With r²SCAN, we obtain for TlAgHfS3 [P2_1/m] a V/N of 23.3 Å^3/atom.
Calculations on Ra3Co(CN)3 [P6_3/m] with r²SCAN yield a V/N of 22.1 Å^3/atom.
With r²SCAN, we obtain for Au2HfAl [P63/mmc] a V/N of 18.2 Å^3/atom.
With r2SCAN+rVV10, we obtain for SrLa4Te6 [Cmcm] a V/N of 36.2 Å^3/atom.
Calculations on Ti10Ge6C [P-31m] with r²SCAN yield a V/N of 15.1 Å^3/atom.
Calculations on PbZnP2O7 [P2_1/c] with r²SCAN yield a V/N of 12.9 Å^3/atom. Measurements on it find a volume of 12.38 Å³/atom (diffraction).
With r²SCAN, we obtain for ZrTa5 [Cmmm] a V/N of 18.8 Å^3/atom.
With r²SCAN, we obtain for Mg6GaSn [Amm2] a V/N of 21.6 Å^3/atom.
With r2SCAN+rVV10, we obtain for C7H5ClN4 [P-1] a V/N of 10.9 Å^3/atom. As measured, C7H5ClN4 (P-1) has a volume of 11.77 Å³/atom (296 K, diffraction).
With r²SCAN, we obtain for Y2AgGa3 [P3m1] a V/N of 20.9 Å^3/atom.
Calculations on Mg2IrAg [P4/mmm] with r²SCAN yield a V/N of 16.0 Å^3/atom.
Calculations on Pb(NH3)2Br2 [C2/m] with r2SCAN+rVV10 yield a V/N of 16.6 Å^3/atom.
Calculations on Cu2Mg3(AsO4)3 [C2/c] with r²SCAN yield a V/N of 11.9 Å^3/atom.
Calculations on BaAl2Si2 [I4/mmm] with r²SCAN yield a V/N of 22.3 Å^3/atom. As measured, BaAl2Si2 (Pnma) has a volume of 23.17 Å³/atom (90 K, diffraction).
Calculations on ZrI2Br [Ama2] with r2SCAN+rVV10 yield a V/N of 36.0 Å^3/atom.
Calculations on CsU(PO4)2 [C2/m] with r2SCAN+U yield a V/N of 18.6 Å^3/atom.
With r2SCAN+rVV10, we obtain for Sr8As5S [I-4] a V/N of 29.3 Å^3/atom.
Calculations on Pd2Ag2Al [I4/mmm] with r²SCAN yield a V/N of 15.5 Å^3/atom.
Calculations on Ag5Se [P-62m] with r²SCAN yield a V/N of 18.1 Å^3/atom.
With r²SCAN, we obtain for Ni3RhPd [P-1] a V/N of 12.3 Å^3/atom.
Calculations on CaZnP [C2/m] with r²SCAN yield a V/N of 21.1 Å^3/atom.
With r²SCAN, we obtain for SrPt2Al [Pnma] a V/N of 21.2 Å^3/atom.
Calculations on ZrMnAs [P-62m] with r²SCAN yield a V/N of 16.7 Å^3/atom.
Calculations on UCm3O7 [Cmcm] with r2SCAN+U yield a V/N of 15.2 Å^3/atom.
Calculations on Pd3GaAs [Pmc2_1] with r²SCAN yield a V/N of 17.2 Å^3/atom.
With r²SCAN, we obtain for MnPdRhS4 [Imma] a V/N of 17.4 Å^3/atom.
With r²SCAN, we obtain for Ta2PdPt9 [P4/mmm] a V/N of 15.5 Å^3/atom.
Calculations on YMg2Au2Ga2 [R-3m] with r²SCAN yield a V/N of 19.9 Å^3/atom.
Calculations on CsNaNpBr6 [P-31c] with r2SCAN+rVV10 yield a V/N of 41.1 Å^3/atom.
With r²SCAN, we obtain for Ba2Pd4AgSb3 [P-4m2] a V/N of 24.0 Å^3/atom.
With r2SCAN+rVV10, we obtain for Hg(NO3)(OH) [P21/c] a V/N of 11.6 Å^3/atom.
Calculations on NiCu2P [R3m] with r²SCAN yield a V/N of 12.0 Å^3/atom.